Ba4Mn4(P2NO6)(P2O7)3 (P1); r²SCAN+U; volume: 13.2 Å^3/atom
HgTi2O5 (Cmcm); r2SCAN; volume: 12.7 Å^3/atom
Rb₂NaRuBr₆ (P2₁/c, monoclinic); r²SCAN+rVV10; volume: 30.1 Å^3/atom
NaSr2Zr2Zn8 (R3m); PBEsol; volume: 22.3 Å^3/atom
CsSc₁₂Te₁₅ (P6̄2m, hexagonal); r²SCAN+rVV10; volume: 31.1 Å^3/atom
Ti₃Pd₅In (P4/nmm, tetragonal); r2SCAN; volume: 15.9 Å^3/atom
Mg₈Hg₂₃BeS₃₂ (P4̄2m, tetragonal); HSEsol; volume: 23.9 Å^3/atom
CaHf7O15 (P1); r2SCAN; volume: 11.7 Å^3/atom
HfRuTe4 (Pnma); r²SCAN+rVV10; volume: 26.4 Å^3/atom
La₂CoO₄ (I4/mmm, tetragonal); HSE06; volume: 14.5 Å^3/atom; vs measured: La2CoO4 (Cmce): volume 13.50 Å³/atom (diffraction)
Cd2P2Se6 (C2/c); r²SCAN+rVV10; volume: 26.1 Å^3/atom
Li₂Nb₇O₁₁ (P3̄m1, trigonal); r2SCAN; volume: 11.8 Å^3/atom